Benchmark for SrNiO2 (Cmcm)

Volume: calculated: DFT-HSE06 13.8 Å³/atom; DFT-PBE 14.27 Å³/atom; DFT-PBEsol 13.6 Å³/atom; r2SCAN+rVV10 13.62 Å³/atom; DFT-r2SCAN 13.8 Å³/atom; MACE-MPA-0 (machine-learned potential) 13.91 Å³/atom; r2SCAN+U 13.82 Å³/atom; r2SCAN+U+rVV10 13.64 Å³/atom; PET-OMat-S (machine-learned potential) 14.29 Å³/atom | experiment: 14.34 Å³/atom (diffraction)